[GGA-PBEsol] monoclinic Au3 Bi1 In1 (P2/m), -1% isotropic strain within the (001) plane: lattice constant a = 5.955 Å, lattice parameter b = 4.714 Å, c lattice constant = 7.905 Å, ρ = 13.69 g/cm3, mean NN distance = 2.784 Å, shortest Au–neighbor distance in the first coordination shell = 2.725 Å
[GGA-PBE] HfMoN2 (P-6m2), -1% biaxial strain in the (0001) plane: strain perpendicular to the (0001) plane = 0.901 %
[GW (G0W0 from LDA)] monoclinic Hf1 Pt1 S4 (P2/m) (remark: doubtful: the step to a band edge, which was taken from another method's bands, may not hold here): calculated energy band gap = 1.33 eV
[MACE-MPA-0 (machine-learned potential)] monoclinic ordered Mg0.375Cd0.5Hg0.125S (Pm) (remark: without LO-TO splitting): top zone-centre optical mode = 333 cm-1
[SevenNet-0 (machine-learned potential)] hexagonal Mn1 Se1 (P63/mmc): V/N = 19.3 Å³ per atom [experiment: Mn1 Se1 (P63mc): volume = 24.70 Å³/atom (diffraction)]
[GGA-PBEsol] tetragonal Hf1 O6 Sn1 Sr2 (I4/m) (remark: doubtful): directionally averaged hole effective mass (harmonic mean) = 2.215 m0
[GGA-PBEsol] rhombohedral Co1 Ir1 (R-3m), -2.4% uniaxial strain parallel to [0001]: lattice constant a = 2.645 Å, c lattice constant = 12.16 Å, ρ = 16.98 g/cm3, mean NN distance = 2.537 Å, shortest Ir–neighbor distance in the first coordination shell = 2.537 Å, longest Ir bond length in the first coordination shell = 2.645 Å
[PET-MAD-S 1.6 (machine-learned potential)] cubic Nb1 W1 (Pm-3m), at 4 GPa: V/N = 16.6 Å³ per atom
[LDA (VWN)] rock-salt TiN (Fm-3m), +2% biaxial strain in the (110) plane, other dimensions held: electronic DOS in a window of about ±0.2 eV centered on the Fermi energy = 0.430 states/eV per atom, average band velocity magnitude at E_F = 6.894 10⁵ m/s
[GGA-PBE] trigonal F6 Rb2 Sn1 (P-3m1) (remark: doubtful): directionally averaged hole effective mass (harmonic mean) = 8.073 m0
[LDA] monoclinic ordered Zr0.5Ti0.5PdSi2 (Pm): calculated energy band gap = 0.00 eV
[PET-OMat-S (machine-learned potential)] antiperovskite Cr3GaN: frequency of the lowest Γ-point optical mode (negative values denote imaginary frequencies) = 92.40 cm-1
[LAK] tetragonal ordered K0.5Na0.5TaO3 (P4/mmm) (remark: doubtful: it includes the strain energy of another functional's geometry): formation energy per atom = -3.01 eV/atom
[GGA-PBEsol] Ta5Ge3 (P63/mcm) (remark: doubtful): electronic DOS in a window of about ±0.4 eV centered on the Fermi energy = 0.640 states/eV per atom
[LDA] trigonal ordered Hg0.5Zn0.5S0.5Se0.5 (P3m1), +1.6% isotropic strain within the (0001) plane: calculated energy band gap = 0.00 eV
[GGA-PBE] hexagonal ordered Pt2Ge1.5Si1.5 (P-6m2): ρ = 10.38 g/cm3, mean NN distance = 2.527 Å, lattice constant a = 4.021 Å, c lattice constant = 12.37 Å, average Ge-site bond length (first coordination sphere) = 2.590 Å
[SevenNet-0 (machine-learned potential)] tetragonal ordered Hf0.5Zr0.5O2 (P-4m2), +1.5% (001) biaxial strain, out-of-plane dimension fixed: E_strain = 8.778 meV per atom, avg. in-plane stress (+ = tension) = 7.980 GPa
[r²SCAN] orthorhombic Cu3 Ni3 Sn2 (Pmm2): formation energy per atom = -0.04 eV/atom
[MACE-MPA-0 (machine-learned potential)] hexagonal Co6 Ge6 Ti1 (P6/mmm), -4.5% isotropic strain within the (0001) plane: V/N = 12.3 Å³ per atom
[GGA-PBE] tetragonal Ir1 Nb1 (P4/mmm): electronic DOS in a window of about ±0.2 eV centered on the Fermi energy = 0.830 states/eV per atom, average band velocity magnitude at E_F = 6.082 10⁵ m/s
[GGA-PBE] cubic Hg1 Li1 P1 (F-43m), +3% isotropic strain within the (111) plane: V/N = 20.3 Å³ per atom
[SCAN] Ir6GeSi2 (P-62m) (remark: doubtful: it includes the strain energy of another functional's geometry): formation energy per atom = -0.10 eV/atom
[GFN1-xTB (tight binding)] cubic In1 N1 (F-43m): V/N = 17.4 Å³ per atom [experiment: In1 N1 (P63mc): volume = 15.39 Å³/atom (diffraction)]
[PBE+D3(BJ)] rhombohedral Mg1 O1 Te1 (R3): formation energy per atom = -1.33 eV/atom